Simulation summary

ordered In0.5Al0.5P0.75As0.25 [Cmm2]
functional: DFT (r2SCAN)
Debye temperature Θ_D from the average sound velocity: 367.6 K

nickel monosilicide [Pmmn], (010) facet, slab thickness = 11.4 Å
functional: DFT (LDA)
electron work function: 5.16 eV
experimental value: NiSi (Pnma): work function = 4.84 eV

NiCoTe4 [P-3m1], (10-10) facet, slab thickness = 6.6 Å
functional: DFT (PBE)
D(E) averaged from about 0.2 eV below to about 0.2 eV above E_F: 0.809 states/eV per atom

alpha-titanium [P63/mmc], (0001) facet, slab thickness = 4.6 Å
functional: DFT (PBE)
specific surface energy: 1.85 J m-2
experimental value: Ti (P63/mmc): mean surface energy = 1.7 J/m²

Al3CuIrMo3 [P3m1], neutral copper antisite on the aluminum site (CuAl) (next to 3 Al, 3 Cu, 1 Ir and 4 Mo), 32-atom simulation cell
functional: DFT (PBEsol)
average outward displacement of the defect's nearest neighbors: -0.026 Å
largest host-atom relaxation distance: 0.100 Å

NiCu [P4/nmm], (110) surface, 7.0 Å film
functional: DFT (PBEsol)
specific surface energy: 2.23 J m-2

Mo2SeTe3 [P3m1], Fe substituting for Mo (next to 6 Te), under -2.25% of biaxial strain in the (0001) plane, 1 in 8
functional: optB88-vdW
highest spin moment of any atom: 1.896 μ_B

tantalum(V) oxide [Cmmm]
functional: SevenNet-l3i5 (machine-learned potential)
mean atomic volume: 14.2 A^3/atom
experimental value: Ta2O5 (Pmmm): volume = 12.73 Å³/atom (diffraction)